InS5ScTe in P1 / MS1 / electron band mass 1.09 mₑ
rock-salt yttrium nitride, +2% uniaxial strain parallel to [001] / LDA / strain energy 5.529 meV per atom / axial stress under uniaxial loading (tensile positive) 6.108 GPa
CuRh2Se4 in Fd-3m, (100) biaxial strain, ε = -1.5% / PBEsol / mean density of states in a window of roughly ±0.4 eV centred on EF 0.436 states/eV per atom / strain energy 2.733 meV per atom / average of the two in-plane principal stresses (tension taken as positive) -1.619 GPa
B2 calcium oxide / AM05 / hole effective mass mh* harmonically averaged over directions 0.704 mₑ
MgNi2O4 in I41/a, ferromagnetic / rSCAN (remark: doubtful: so small a gap may close between the k-points) / theoretical Eg 0.1 eV
C7H9NO2Se in P1 / TASK / theoretical Eg 4.9 eV
AsCsNa2Se4 in I-42m, at the lattice parameters of CsNa2SbSe4 / r²SCAN / compression modulus 16 GPa
Ge2Ni2Yb in I4/mmm, -1.5% uniaxial strain parallel to [001] / PBEsol / mean density of states in a window of roughly ±0.2 eV centred on EF 0.612 states/eV per atom / strain energy 1.238 meV per atom / axial stress under uniaxial loading (tensile positive) -1.671 GPa
NiTa3 in Pm-3n, at the lattice parameters of Ta3Pd / PBEsol / magnetic moment per atom 0.0 μ_B/atom
X2-scandium oxyorthosilicate, +1.5% biaxial strain parallel to (001), zero out-of-plane strain / r²SCAN / average nearest-neighbor distance 1.783 Å / shortest O–X distance (X in the first shell) 1.627 Å / maximum first-shell O–neighbour separation r_max 2.381 Å
Ti2W5 in Fmmm, (001) biaxial strain, ε = -1.5% / r²SCAN / unit cell dimension a 3.123 Å / length of lattice vector b 4.442 Å / cell parameter along the c axis 31.78 Å / density ρ 15.29 g/cm^3 / average nearest-neighbor distance 2.715 Å / shortest Ti–X distance (X in the first shell) 2.715 Å
Hg2SnGeBi3P in P1 / PET-MAD-S 1.6 (machine-learned potential) / E_f 0.1 eV/atom
Lu3Sb4Sc in Pm-3m, +3% uniaxial strain parallel to [111] / LDA / axial stress under uniaxial loading (tensile positive) 1.795 GPa
thiourea (CH4N2S) in Pnma / HSE06+D3 (remark: without LO-TO splitting) / highest-frequency Γ mode without LO–TO splitting 3599 cm^-1 [experiment: highest zone-centre phonon 3377 cm⁻¹ (powder, FTIR transmission)]
AlRu2Y3 in P4/mmm, at the lattice parameters of Y3Ru2In / PET-OMat-S (machine-learned potential) / elastic stiffness coefficient c44 32.04 GPa / Poisson's ratio (Hill) 0.295 / longitudinal wave speed cL in a polycrystal 4.287 km s⁻¹ / vt (polycrystal) 2.313 km s⁻¹ / θD^el 273.5 K
AuIn3Sc2 in P3m1 / PBEsol / theoretical Eg 0.0 eV
vacancy-ordered double perovskite cesium hexachlorostannate / AM05 / VRH shear modulus G 4.87 GPa / Hill-averaged Young's modulus 12.30 GPa / elastic stiffness coefficient c11 13.92 GPa / elastic stiffness coefficient c12 5.93 GPa / elastic stiffness coefficient c44 5.57 GPa
AgHgNi2Sc4 in R-3m / r2SCAN+rVV10 / average volume per atom 18 Å³ per atom
MoNbSe4 in Pmma / HSE06+D3(BJ) / mean density of states in a window of roughly ±0.4 eV centred on EF 0.380 states/eV per atom
CrNi6Ge in P4/mmm / MS0 / magnetic moment per atom 0.6 μ_B/atom
HP1-silicon disulfide / r2SCAN+D3(BJ) / average volume per atom 23 Å³ per atom [experiment: SiS2 (I-42d): volume 21.34 Å³/atom (diffraction)]
Nb3PdTa2 in Cmmm / HSE06 / theoretical Eg 0.0 eV
CaPb4Se5 in I4/m / PBEsol / threshold energy for strong absorption (10 per micrometer) 1.396 eV / reflectivity at 589 nm 52.12 % / n(589 nm) 5.513 / extinction coefficient k at 589 nm 1.907 / n(193 nm) 0.847 / extinction coefficient k at 193 nm 1.826
HfTi2VO8 in C222 / SCAN / theoretical Eg 0.5 eV